Calculated properties

* Ti3MoN2 (#44), +0.75% [010] uniaxial strain: DFT (r2SCAN) longest distance from N to its first shell of neighbours 2.107 Å
* Ba2SbI (P4/mmm), +2.4% biaxial strain in the (001) plane: PET-OMAD-S (machine-learned potential) energy relative to the unstrained cell 9.381 meV/atom, mean in-plane stress, positive in tension 1.367 GPa
* L12 TiNi3 (#221): DFT-PBEsol density 8.267 g/cm³, mean distance to the nearest neighbour 2.515 Å, lattice constant a 3.556 Å, mean distance from the Ni site to its 12 nearest neighbours 2.515 Å
* TiRu2Ag (#225): DFT-PBE formation energy 0.12 eV/atom
* Li2BiSbO6 (R3), +1.6% biaxial strain in the (0001) plane: PET-OMAD-S (machine-learned potential) energy relative to the unstrained cell 4.889 meV/atom, mean in-plane stress, positive in tension 4.076 GPa
* InGaTe2 (#23), -0.8% biaxial strain parallel to (001): DFT-PBE lattice constant a 6.953 Å, lattice constant b 8.329 Å, lattice constant c 8.555 Å, density 5.896 g/cm³, mean distance to the nearest neighbour 2.902 Å, shortest distance from Te to its first shell of neighbours 2.690 Å
* PbSnAs2 (#160), -0.8% biaxial strain parallel to (0001): SevenNet-l3i5+D3(BJ) (machine-learned potential) volume 33.0 Å³/atom
* SnGeSi2O8 (#6), -1.5% biaxial strain parallel to (001): SevenNet-l3i5+D3(BJ) (machine-learned potential) volume 9.2 Å³/atom
* TiSi4C5 (#160): DFT (LDA) lattice constant a 3.097 Å, lattice constant c 38.48 Å, density 3.433 g/cm³, mean distance to the nearest neighbour 1.889 Å, shortest distance from Ti to its first shell of neighbours 1.963 Å, longest distance from Ti to its first shell of neighbours 2.050 Å
* Pb2HfTiO6 (#99), +2% biaxial strain parallel to (001), zero out-of-plane strain: SCAN hole mass (harmonic mean over directions) 0.593 m_e, energy relative to the unstrained cell 11.13 meV/atom, mean in-plane stress, positive in tension 6.481 GPa
* SrTi2B2O7 (R32), +3% uniaxial strain along [11-20]: PET-OMat-S (machine-learned potential) volume 16.2 Å³/atom
* Hf4ZrN5 (#166): PET-OMat-S (machine-learned potential) volume 11.8 Å³/atom
* Zr2CSi (#25): PET-MAD-S 1.6 (machine-learned potential) volume 16.9 Å³/atom
* MgZnSiO4 (#24), +4.5% shear, axes [010] and [100]: DFT-PBEsol energy relative to the unstrained cell 4.484 meV/atom, shear stress 2.810 GPa
* InGaAlSb3 (#44), -1% biaxial strain parallel to (100): DFT-PBEsol lattice constant a 4.460 Å, lattice constant b 4.392 Å, lattice constant c 18.59 Å, density 5.260 g/cm³, mean distance to the nearest neighbour 2.678 Å, shortest distance from Al to its first shell of neighbours 2.658 Å
* double perovskite Ba2CoMoO6, +1% biaxial strain parallel to (001): DFT (r2SCAN) (remark: doubtful: the cells may differ in a second way, such as a distortion that only some of them made, so their differences needn't come from the stated change) density 6.654 g/cm³, mean distance to the nearest neighbour 2.126 Å, shortest distance from Mo to its first shell of neighbours 1.934 Å, longest distance from Mo to its first shell of neighbours 1.946 Å, strain normal to the (001) plane -1.685 %
* B2 HfRu: optB88-vdW volume 17.1 Å³/atom [expt.: volume 16.77 Å³/atom (diffraction)]
* Pb2TiNbO6 (P4/mmm): SCAN volume 12.8 Å³/atom
* Ge5Si (#44), -0.5% biaxial strain parallel to (001): SevenNet-0 (machine-learned potential) energy relative to the unstrained cell 0.272 meV/atom, mean in-plane stress, positive in tension -0.389 GPa
* HfZrTi2Si4 (#6): DFT-PBEsol volume 15.8 Å³/atom
* MgZnO2 (#123), -1.5% [110] uniaxial strain: HSE06@PBE calculated smallest direct gap 4.582 eV [expt.: MgZnO2 (alloy, P63mc): band gap 4.5 eV (film)]
* Ga3AlP2As2 (#38), -2.4% [010] uniaxial strain: PET-OMat-S+D3(BJ) (machine-learned potential) volume 21.2 Å³/atom
* Sn2CS2 (#139): MS2 density of states within about 0.2 eV of the Fermi level 0.269 states/eV per atom
* HfZrTi2Mo8 (#156): PET-OMat-S (machine-learned potential) elastic constant C44 48.35 GPa
* 4H-SiC (P63mc), started as P63mc: DFT-PBEsol calculated smallest direct gap 3.247 eV [expt.: SiC (cubic, F-43m): smallest direct gap 6.0 eV (300 K)]
* Ta2NbMoP4 (P3m1), +3% biaxial strain in the (0001) plane: DFT (r2SCAN) volume 16.1 Å³/atom
* Rb4ZnPAs (#160): DFT-PBEsol volume 38.4 Å³/atom
* W3GeSi5 (#44): DFT-PBE volume 14.0 Å³/atom
* Pb2CO2 (#119): MACE-MPA-0+D3(BJ) (machine-learned potential) (remark: doubtful: the cell is unstable against strain in DFT) elastic constant C11 130.3 GPa, elastic constant C12 69.62 GPa, elastic constant C13 60.54 GPa, elastic constant C33 116.9 GPa, elastic constant C44 -373.7 GPa
* Cu3Au-type Ni3Pt: SevenNet-0 (machine-learned potential) lowest optical phonon at the zone centre (negative if imaginary) 126.5 cm⁻¹
* Ir (P63/mmc): DFT-PBEsol density of states within about 0.2 eV of the Fermi level 1.009 states/eV per atom, mean Fermi velocity 5.662 10⁵ m/s
* GeAs2S2Te2 (Imm2), at 3 GPa: DFT-PBEsol volume 22.5 Å³/atom